We ran DFT-HSE06 on wolframite-type NiMoO₄ (at 10 GPa) and found that its lattice constant a is 4.512 Å, its lattice constant b is 5.582 Å, its lattice constant c is 4.787 Å, its density is 6.024 g/cm³, its mean distance to the nearest neighbour is 1.835 Å and its shortest distance from Mo to its first shell of neighbours is 1.764 Å. When In₆AlAs₂P₅ (Cm, No. 8) is calculated with DFT-PBEsol, the volume is 25.3 Å³/atom. Experimentally, TiS2 (C2/m) has a volume of 39.12 Å³/atom (diffraction). When cubic TiS2 (Fd-3m) is calculated with WC, the volume is 18.6 Å³/atom. We ran HSE06+D3(BJ) on SbPTe (P4/nmm) (remark: doubtful) and found that its density of states within about 0.2 eV of the Fermi level is 0.438 states/eV per atom. We ran DFT-HSE06 on Cd2Zn4SeTe5 (P3m1) and found that its calculated band gap is 1.20 eV. We ran PET-OMat-S (machine-learned potential) on Ga4In4P5As3 (Pmm2) and found that its shear modulus (Hill average) is 33.82 GPa, its Young's modulus (Hill average) is 85.39 GPa, its Poisson's ratio (Hill average) is 0.262, its Vickers hardness (empirical estimate) is 5.107 GPa, its longitudinal speed of sound in a polycrystal is 4.726 km/s and its transverse speed of sound in a polycrystal is 2.682 km/s. When AuZn₃ (Pmm2, No. 25) is calculated with PET-OMAD-S (machine-learned potential), the bulk modulus is 111 GPa. When Fe₆ZnSi (P-6m2, No. 187) is calculated with PBEsol+DMFT, the largest lasting moment of a d shell in the paramagnet is 1.301 μB, the largest instantaneous moment of a d shell is 2.099 μB and the mass enhancement of the quasiparticles is 3.270. We ran rMS-RPBEl on Ru₂NiGeSi₂ (P4/mmm, No. 123) and found that its density of states within about 0.2 eV of the Fermi level is 0.328 states/eV per atom. We ran HISS on HfZrB₄ (P6/mmm, No. 191) (-3% biaxial strain in the (10-10) plane) and found that its volume is 9.4 Å³/atom. We ran MACE-MPA-0 (machine-learned potential) on Y₂Ru₂O₇ (Fd-3m, No. 227) (-1% biaxial strain in the (001) plane) and found that its energy relative to the unstrained cell is 2.277 meV/atom and its mean in-plane stress, positive in tension is -2.988 GPa. We ran CHGNet 0.3.0 (machine-learned potential) on ilmenite-type ZnSnO₃ (-3% uniaxial strain along [0001]) and found that its volume is 11.7 Å³/atom. When SrCa3Au4 (P3m1) is calculated with r2SCAN+rVV10, the volume is 29.9 Å³/atom. We ran DFT-r2SCAN on HfNi4Hg (F-43m) and found that its formation energy is -0.30 eV/atom. When CsKInBi (R3m, No. 160) (at 1 GPa) is calculated with HSE12s, the calculated smallest direct gap is 0.994 eV. We ran r2SCAN+D3(BJ) on C3H5N5 (P21/c) (at 2 GPa) and found that its lattice constant a is 6.817 Å, its lattice constant b is 6.649 Å, its lattice constant c is 9.410 Å, its density is 1.807 g/cm³, its mean distance to the nearest neighbour is 1.165 Å and its shortest distance from H to its first shell of neighbours is 1.026 Å.